DFT results

Within r²SCAN, Na₂LiAlF₆ [Ibca, no. 73] is found to have an ε∞ of 1.82.

Ti₂Re [P-3m1, no. 164] was studied in GGA-PBE, where its E_form equals -0.30 eV/atom.

TeO2 [P21/c] was studied in HSE06, where its calculated bandgap equals 3.72 eV. When TeO2 (α, P41212) is measured, the optical gap is 3.75 eV.

KPt₄P₂ [Cmmm, no. 65] was studied in r²SCAN, where its cell volume per atom equals 19.2 Å3/atom.

RbAuTe [Cmcm] (temperature: 600, doping: 20) was studied in r2SCAN's bands with HSE06's correction to the gap (with spin-orbit coupling), where its calculated bandgap including spin-orbit coupling (negative if the bands overlap) equals 1.46 eV.

InI [Fm-3m, no. 225] was studied in r2SCAN+rVV10, where its cell volume per atom equals 40.7 Å3/atom. Experimentally, InI (Cmcm) has a volume of 37.35 Å³/atom (diffraction).

Na3MoO4Cl [P4/nmm] was studied in r²SCAN (remark: without LO-TO splitting), where its highest-frequency Γ mode without LO–TO splitting equals 913 1/cm.

Hg₃HfCl₆ [P-1, no. 2] was studied in the Bethe-Salpeter equation (on r2SCAN's bands), where its lowest singlet exciton binding energy from the Bethe–Salpeter equation equals 0.395 eV, its splitting between the lowest singlet and the lowest bright exciton equals 0.000 meV, its total oscillator strength of the lowest bright exciton equals 3.70 per nm³, its f_osc (first bright exciton, optimal polarization) equals 11.1 per nm³ and its singlet–triplet exchange splitting of the lowest exciton equals 436.2 meV.

Within HSE06, ScRhO3 [R-3] is found to have a calculated bandgap of 3.46 eV.

La₄O₂N₂Se [R3m, no. 160] was studied in r²SCAN, where its max. k_t² equals 12.8 %, its maximum longitudinal piezoelectric stress coefficient equals 2.35 C/m², its highest e31,f of a substrate-clamped film equals 4.26 C/m², its (e31,f²/ε)_max equals 39.7 GPa, its hydrostatic charge constant (dh) equals 3.2 pC/N and its lowest eigenvalue of the piezoelectric strain tensor d_3jk (field along polar axis 3) equals -2.2 pC/N.

Within an optimally tuned hybrid (PBE-based), AgI3 [C2] is found to have a tuned short-range Fock exchange fraction α of 43.8 % and a WF spread Ω for the orbital used to tune the hybrid of 2.20 Å².

Within HSE06, AgAuSe [Fmmm, no. 69] is found to have a calculated direct band gap of 1.91 eV and a D_calc of 5.16 g/cc.

Within r2SCAN+rVV10, Cs3BeH5 [I4/mcm] is found to have a D_calc of 3.67 g/cc, a formation energy ΔEcp relative to the most competing phases of 8 meV atom⁻¹ and an E_coh per atom of 2.37 eV/atom.

Within a calculation of effective masses (r2SCAN on HSE06+D3's structure, without spin-orbit coupling), La₂GeI₂ [P-3m1, no. 164] is found to have a mh* along the lightest direction of 0.70 m0, a hole effective mass in the heaviest direction of 9.98 m0, a vertical energy spacing from the valence band edge to the next band below of 0.35 eV, a smallest vertical gap to the next band up among states near the conduction band edge of 1.75 eV, a minimum VB1–VB2 splitting over states near the VBM of 0.00 eV and a splitting between the spin-up and spin-down conduction band minima of 0.00 eV.

EuSnCl4 [P4/mmm] was studied in r2SCAN+rVV10 (remark: the magnetic order is undecided), where its maximum local magnetic moment equals 6.87 μB, its volume magnetization μ0M equals 0.50 T, its abs((N_↑ − N_↓)/(N_↑ + N_↓)) at EF equals 84 % and its E(lowest non-FM order) − E(FM) equals 0.0 meV per magnetic atom.

SrCu₂GeSe₄ [Ama2, no. 40] was studied in r2SCAN+rVV10, averaged at 300 K, where its ⟨mh*⟩ equals 1.03 m0.

Within r2SCAN, from the optical spectrum, AgSb6PTe2 [R-3m] is found to have an ωp,intra of 4.51 eV.

WS₄ [C2, no. 5] was studied in r2SCAN+D4, where its E_form equals -0.51 eV/atom.

Within GGA-PBEsol, ThAl3 [P63/mmc] is found to have a thermal pressure coefficient at 300 K (PBEsol) of 2.63 MPa/K.

Within r²SCAN, Ti₃Mo₂Si₃B [P6₃/mcm, no. 193] is found to have a net magnetization of 0.00 Bohr magnetons per atom.

Within r2SCAN+rVV10, PtTe [R-3m] is found to have a cell volume per atom of 23.1 Å3/atom. In the lab, it shows a volume of 22.65 Å³/atom (diffraction).

Within r2SCAN+rVV10, Sr₁₄C₃₈P₇ [P-3, no. 147] is found to have a cell volume per atom of 15.2 Å3/atom.

Within r²SCAN, CdCN₂ [R-3m, no. 166] is found to have a D_calc of 4.79 g/cc, a formation energy ΔEcp relative to the most competing phases of -13 meV atom⁻¹ and an E_coh per atom of 4.59 eV/atom.

tetragonal SiS₂ was studied in LDA, where its 58.4 nm reflectivity calculated with time-dependent DFT equals 10.5 %, its 30.4 nm reflectivity calculated with time-dependent DFT equals 0.24 %, its attenuation length at a wavelength of 58.4 nm from time-dependent DFT equals 19.9 nm, its attenuation length at a wavelength of 30.4 nm from time-dependent DFT equals 324.8 nm and its absorption length ratio L_abs(30.4 nm)/L_abs(58.4 nm) equals 16.3.